Simulation summary

Be11B2C5 (P3m1) was studied in HSE06, where its calculated direct band gap equals 3.56 eV. Within r2SCAN, orthorhombic perovskite CdF3K is found to have a density of 4.28 g/cm^3, an E_hull (compound itself excluded from the hull) of -19 meV/atom and a cohesive energy of 3.62 eV atom⁻¹. Within r²SCAN+rVV10, N4SnSr2Zn2 (No. 166) is found to have a formation energy from the elements of -0.49 eV atom⁻¹. Within HSE06, In2LiO6Sb (No. 31) is found to have a calculated direct band gap of 3.62 eV. IrNiSc2 (No. 225) was studied in r2SCAN, where its net magnetic moment μ equals 0.00 Bohr magnetons per atom. Within HSE06, TlCaI2Br (Cmcm) is found to have a calculated direct band gap of 4.54 eV. Within PBE, LiMg2MnO4 (No. 12) is found to have a net magnetic moment μ of 0.50 Bohr magnetons per atom. Within r2SCAN, As2Sn2Sr (No. 166) is found to have a density of 5.62 g/cm^3, an E_hull (compound itself excluded from the hull) of -26 meV/atom, a cohesive energy of 3.44 eV atom⁻¹ and a N(EF) of 0.01 per eV per atom. Within r²SCAN+rVV10, Be2GeNa2Se (No. 51) is found to have a net magnetic moment μ of 0.00 Bohr magnetons per atom. LaLuO3 (R3c) was studied in PBE0, where its net magnetic moment μ equals 0.00 Bohr magnetons per atom. B2U (No. 191) was studied in PBE, where its V/N equals 11.0 A^3/atom. Measurements on B2U (P6/mmm) find a volume of 11.28 Å³/atom (diffraction). Within r²SCAN+rVV10, Br6RbTa (No. 148) is found to have a net magnetic moment μ of 0.00 Bohr magnetons per atom. Within r2SCAN, CoF4 (No. 36) is found to have a V/N of 17.1 A^3/atom. Within r2SCAN, Mn3BiSb2 (Cmcm) is found to have a net magnetic moment μ of 1.90 Bohr magnetons per atom. KLiO6Os2 (No. 146) was studied in r2SCAN, where its formation energy from the elements equals -1.43 eV atom⁻¹. Within HSE06, F6HoNaRb2 (No. 87) (remark: 4f levels left out) is found to have a calculated direct band gap of 8.74 eV. Within r2SCAN, BCoMn (No. 38) is found to have a net magnetic moment μ of 1.51 Bohr magnetons per atom. Ca3H2Pb (No. 63) was studied in PBE, where its density equals 4.03 g/cm^3, its E_hull (compound itself excluded from the hull) equals -33 meV/atom and its cohesive energy equals 2.80 eV atom⁻¹. Rb2FeF6 (I4/mmm) was studied in PBE, where its formation energy from the elements equals -2.45 eV atom⁻¹. Within PBE, LaF3 (Pnma) is found to have a formation energy from the elements of -4.14 eV atom⁻¹. In the lab, LaF3 (P-3c1) shows a formation enthalpy of -1699 kJ/mol, or -4.402 eV/atom. AgP3Si2 (No. 9) was studied in r2SCAN, where its formation energy from the elements equals -0.15 eV atom⁻¹. AgCaO4V (No. 43) was studied in r²SCAN+U, where its net magnetic moment μ equals 0.00 Bohr magnetons per atom. Within r²SCAN+U, Cl2CrO (No. 71) (remark: the magnetic order is undecided) is found to have a maximum magnetic moment on an individual atom of 1.84 μ_B, a volume magnetization μ0M of 0.31 T, a modulus of the electron spin polarization P(EF) of 100 % and a lowest energy among non-FM spin configurations, referenced to FM of 0.0 meV per magnetic atom. Within TASK, BrCl6Ga2Li (No. 9) is found to have a calculated TASK band gap indirectness (E_dir − Eg) of 0.00 eV.